Computed values

Calculations on LaSc₂O₄ (space group No. 63) with DFT (r2SCAN) yield an atomic volume of 12.7 Å3/atom. With DFT (r2SCAN), we obtain for KCu₆AlAs₂ (space group No. 166) an atomic volume of 16.2 Å3/atom. With DFT (r2SCAN), we obtain for half-Heusler ZrNiGe an atomic volume of 16.7 Å3/atom. With DFT-PBEsol, we obtain for Sc₈ThN₉ (space group No. 139) an atomic volume of 12.0 Å3/atom. Calculations on La₃InO₆ (space group No. 146) with DFT (r2SCAN) yield an atomic volume of 16.2 Å3/atom. With r2SCAN+rVV10, we obtain for InSb₄Te₇ (space group No. 164) an atomic volume of 32.2 Å3/atom. With DFT (r2SCAN), we obtain for La₄Nd₂O₉ (space group No. 164) an atomic volume of 16.1 Å3/atom. When IrSb3 (Im-3) is measured, the volume is 24.76 Å³/atom (diffraction). Calculations on IrSb3 (space group Im-3) with r2SCAN+rVV10 yield an atomic volume of 25.1 Å3/atom. Calculations on Ac₂CuO₄ (space group No. 139) with DFT (r2SCAN) yield an atomic volume of 15.8 Å3/atom. Calculations on Y₇Ga₁₆Sb (space group No. 191) with DFT (r2SCAN) yield an atomic volume of 21.0 Å3/atom. Calculations on NaNbN₂ (space group No. 13) with DFT (r2SCAN) yield an atomic volume of 12.1 Å3/atom. With r2SCAN+rVV10, we obtain for Li₆MgTe₄ (space group No. 227) an atomic volume of 25.4 Å3/atom. With DFT (r2SCAN), we obtain for Ca₂HfZrO₆ (space group No. 14) an atomic volume of 12.8 Å3/atom. Calculations on Ti₂V₅W₅Cd₆ (space group No. 99) with DFT (r2SCAN) yield an atomic volume of 16.9 Å3/atom. Calculations on Ti5C3O2 (space group C2/m) with DFT (r2SCAN) yield an atomic volume of 9.9 Å3/atom. With DFT (r2SCAN), we obtain for Zr₃Pb₂B₄ (space group No. 187) an atomic volume of 15.4 Å3/atom. Calculations on LaAl₃C₃ (space group No. 62) with DFT (r2SCAN) yield an atomic volume of 13.4 Å3/atom. With rev-vdW-DF2, we obtain for Hg3Ti5Br10 (space group Cm) an atomic volume of 27.9 Å3/atom. With r2SCAN+rVV10, we obtain for NaHoGe₂Te₄ (space group No. 11) an atomic volume of 28.9 Å3/atom. With r2SCANh, we obtain for Ba₂Pa₂O₇ (space group No. 227) an atomic volume of 17.7 Å3/atom. Calculations on HfS2 (space group Ibam) with r2SCAN+rVV10 yield an atomic volume of 28.1 Å3/atom. Calculations on Ca7FeHf6N14 (space group P-1) with DFT (r2SCAN) yield an atomic volume of 12.8 Å3/atom. Calculations on YSnSb4Te4 (space group R-3m) with DFT (r2SCAN) yield an atomic volume of 33.5 Å3/atom. Calculations on kesterite Ag₂ZnSnS₄ with DFT (r2SCAN) yield an atomic volume of 23.0 Å3/atom. With DFT (r2SCAN), we obtain for CsSc₃HfS₆ (space group No. 11) an atomic volume of 24.6 Å3/atom. With r2SCAN+rVV10, we obtain for Cs₂Yb₆Au₂SnSb₃ (space group No. 99) an atomic volume of 31.6 Å3/atom. With DFT (r2SCAN), we obtain for MgZr₄ (space group No. 87) an atomic volume of 22.9 Å3/atom. With DFT (r2SCAN), we obtain for NaBaB₃O₆ (space group No. 20) an atomic volume of 13.2 Å3/atom. Calculations on Hf₃ZrO (space group No. 8) with DFT (r2SCAN) yield an atomic volume of 18.6 Å3/atom. Calculations on ordered W₀.₅Mo₀.₅Te₂ (space group No. 51) with vdW-DF-cx yield an atomic volume of 24.7 Å3/atom. Calculations on Ni₁₅VSi₈O₃₂ (space group No. 8) with r2SCAN+U yield an atomic volume of 9.4 Å3/atom. Experimentally, V2B3 (Cmcm) has a volume of 8.41 Å³/atom (diffraction). With DFT (r2SCAN), we obtain for V₂B₃ (space group No. 63) (spin-restricted) an atomic volume of 8.2 Å3/atom.